Crystal; Symmetry; System; Functional; Remark; Result; experiment
HfZrNbN3; P-3m1; -; DFT (PBE); -; average DOS within approximately ±0.4 eV of the Fermi level 0.395 states/eV per atom; -
SrSnO3; P4/mbm; -; DFT (PBE); -; "lattice parameter a 5.745 Å; cell parameter along the c axis 4.180 Å; mass density 6.122 g/cm³; nearest-neighbor distance averaged over all atoms 2.190 Å"; SrSnO3 (perovskite, Pnma): density 6.434 g/cm³ (from unit-cell volume)
β-Pt2Si; -; -2.4% biaxial strain in the (0001) plane; DFT (PBEsol); -; ε_zz (z normal to the (0001) plane) 3.855 %; -
2H-WS2; -; -; GLLB-SC; -; calculated smallest valence-to-conduction band gap at the same k-point 2.193 eV; smallest direct gap 2.0 eV (300 K, A exciton transition energy, exciton binding not added)
Zr4S4SeTe3; R3m; -; DFT (PBEsol); -; "mass density 5.029 g/cm³; nearest-neighbor distance averaged over all atoms 2.638 Å; lattice parameter a 7.601 Å; cell parameter along the c axis 18.90 Å; average first-shell bond length around the Zr site 2.668 Å"; -
cubic TiO2; Fm-3m; at 6 GPa; DFT (PBE); -; mean atomic volume 9.2 Å³ per atom; TiO2 (P42/mnm) at ambient pressure: volume 10.41 Å³/atom (diffraction)
TaWC2; P4/mmm; -; PET-OMat-S (machine-learned potential); -; mean atomic volume 10.9 Å³ per atom; -
Ti3Ga; P6_3/mmc; on the lattice of Ti3Sn; r2SCAN meta-GGA; doubtful; average DOS within approximately ±0.2 eV of the Fermi level 0.729 states/eV per atom; -